Computed values

## hexagonal titanium diboride
rev-vdW-DF2 results
mean atomic volume: 8 Å^3/atom
measured: volume = 8.59 Å³/atom (diffraction)

## AlSc₂ in P6₃/mmc
rev-vdW-DF2 results
mean atomic volume: 21 Å^3/atom

## alpha-WB in I41/amd
rev-vdW-DF2 results
mean atomic volume: 10 Å^3/atom
measured: volume = 10.27 Å³/atom (diffraction)

## cobalt trifluoride in R3̄c
rev-vdW-DF2 results
remark: open d shells are described poorly without a U
mean atomic volume: 10 Å^3/atom
measured: CoF3 (P321): volume = 12.25 Å³/atom (diffraction)